DFT results

As measured, unstrained Ni3Sn (P63/mmc) has a volume of 12.89 Å³/atom (diffraction). Within optB88-vdW, D019 Ni3Sn (-0.8% equibiaxial strain in (0001)) is found to have a volume of 12.8 Å³/atom.